DFT results

CrVO3 [R3c]; r2SCAN+U; V/N 9.9 Å^3/atom
Sc4SiS2 [C2/m]; DFT-r2SCAN; V/N 20.2 Å^3/atom
Ir3Zn [P63/mmc]; DFT-r2SCAN; V/N 14.1 Å^3/atom
Mg2CdTe3 [Cmc21]; DFT-r2SCAN; V/N 34.3 Å^3/atom
monoclinic UFeGe [P21/m]; DFT-r2SCAN; V/N 18.0 Å^3/atom
Ti3Sn7O20 [Cmmm]; DFT-r2SCAN; V/N 11.6 Å^3/atom
LuMoO4 [P2/c]; DFT-HSE06; V/N 11.7 Å^3/atom
Cs4Rb2O [P21/m]; DFT-r2SCAN; V/N 90.2 Å^3/atom
Ca2LaRuO6 [Pc]; DFT-r2SCAN; V/N 13.2 Å^3/atom
SrW4O12 [Im-3m]; r2SCAN+rVV10; V/N 13.3 Å^3/atom
Bi2SeS2 [R-3m]; DFT-HSE06; V/N 29.9 Å^3/atom
DyAgSe2 [I41md]; r2SCANh; V/N 24.6 Å^3/atom
CaBi2O6 [P-31m]; DFT-HSE06; V/N 14.7 Å^3/atom
ZrVAs [I4/mmm]; DFT-r2SCAN; V/N 16.8 Å^3/atom
SrCoF5 [P21/c]; r2SCAN+U; V/N 13.1 Å^3/atom
Zn3BeTe4 [P-43m]; HSEsol; V/N 26.4 Å^3/atom
Ge4TeSe3 [Pmn21]; r2SCAN+rVV10; V/N 24.2 Å^3/atom
Sb3S4Cl [C2/m]; DFT-HSE06; V/N 29.6 Å^3/atom
Ag2Cu2O3 [I41/amd]; r2SCAN+U; V/N 13.3 Å^3/atom [experiment: volume = 13.22 Å³/atom (diffraction)]
Y3GaN2 [P63/mmc]; DFT-r2SCAN; V/N 18.0 Å^3/atom
HfSnO4 [P2/c]; r2SCANh; V/N 12.0 Å^3/atom
cubic Sc2O3 [Ia-3]; DFT-r2SCAN; V/N 11.9 Å^3/atom [experiment: volume = 11.89 Å³/atom (296 K, diffraction)]
Mg2Mo3O8 [P63mc]; r2SCANh; V/N 10.8 Å^3/atom [experiment: volume = 10.93 Å³/atom (293 K, diffraction)]
α2-Ti3Al; DFT-r2SCAN; V/N 16.6 Å^3/atom [experiment: volume = 16.72 Å³/atom (300 K, diffraction)]